DFT results

| crystal | symmetry | case | theory | remark | result | measured |
|---|---|---|---|---|---|---|
| Rh2NpGe2 | I4/mmm, No. 139 | (100) surface, film thickness 4.0 Å | DFT-r2SCAN | doubtful: the result may have an error that comes from the set-up or the analysis | largest spin moment on one atom 3.656 μB | - |
| CuC4N2H4Cl2 | - | sheet | SCAN+rVV10 | - | largest spin moment on one atom 0.605 μB | - |
| Al8Cr | I4/mmm, No. 139 | (001) surface, film thickness 3.9 Å | DFT-r2SCAN | - | largest spin moment on one atom 3.795 μB | - |
| double perovskite OsScCa2O6 | - | - | DFT-HSE06 | not the ground state | largest spin moment on one atom 1.680 μB | - |
| EuH2 | Pnma, No. 62 | - | PBEsol+U+SOC | - | largest spin moment on one atom 6.678 μB; largest orbital moment on one atom, in size 0.042 μB | - |
| CrLaSe3 | Pnma, No. 62 | - | DFT-r2SCAN | - | largest spin moment on one atom 3.111 μB | - |
| ScBiFe2O6 | Amm2 | - | r2SCAN+rVV10 | not the ground state | largest spin moment on one atom 3.829 μB | - |
| Al3AsSb2 | I-4m2, No. 119 | neutral vacancy on the As sublattice (V_{As}), 54 atoms/cell | HSEsol | - | largest spin moment on one atom 0.054 μB | - |
| CrMgF6 | P312, No. 149 | (11-20) surface, film thickness 7.2 Å | DFT-r2SCAN | - | largest spin moment on one atom 1.965 μB | - |
| Rb2MnCu2Te4 | - | (110) film, about 8 Å thick (on the ordered crystal's own axes), with Se for the outermost Te | DFT-PBEsol | - | largest spin moment on one atom 3.023 μB | - |
| V2HfO6 | C2/m, No. 12 | - | DFT-r2SCAN | - | largest spin moment on one atom 0.798 μB | - |
| MnLa2MgO6 | R-3, No. 148 | - | DFT-PBEsol | - | largest spin moment on one atom 2.464 μB | - |
| FeCaSbO5 | C2/c, No. 15 | - | DFT-PBEsol | - | largest spin moment on one atom 3.634 μB | - |
| CrBr2 | P42/mnm, No. 136 | (001) surface, film thickness 3.7 Å | vdW-DF2 | - | largest spin moment on one atom 3.660 μB | - |
| double perovskite FeCa2SbO6 | - | - | SOGGA | not the ground state | largest spin moment on one atom 3.978 μB | - |
| Fe4Bi2O9 | Pbam, No. 55 | - | PBEsol+U | not the ground state | largest spin moment on one atom 4.234 μB | ordered moment 3.52 μB (single crystal, for Fe, 15 K, single-crystal neutron diffraction) |